[DFT (PBE)] Y3Co5 (Cmcm): magnetic moment = 0.00 μB/atom
[r2SCANh] alpha-MnS (Fm-3m): volume = 17.5 Å³/atom [observed: volume 17.82 Å³/atom (diffraction)]
[r2SCANh] chalcopyrite copper aluminum sulfide: theoretical least direct gap = 3.01 eV, density = 3.49 g/cm³, energy above competing phases = -94 meV/atom [observed: band gap 3.49 eV (300 K, optical), density 3.47 g/cm³ (chalcopyrite)]
[r2SCAN meta-GGA] NaMnCrI6 (R3): theoretical least direct gap = 0.99 eV
[r2SCAN meta-GGA] Rb2LuYO4 (P2/m): magnetic moment = 0.00 μB/atom
[r2SCAN meta-GGA] LiSmSb2 (I4/mmm): volume = 25.4 Å³/atom
[r2SCAN meta-GGA] MgCuZn (P6_3/mmc): magnetic moment = 0.00 μB/atom
[DFT (PBE)] sodium manganese orthosilicate (Na2MnSiO4) (Pc): density = 2.98 g/cm³, energy above competing phases = 13 meV/atom, cohesive energy = 4.99 eV/atom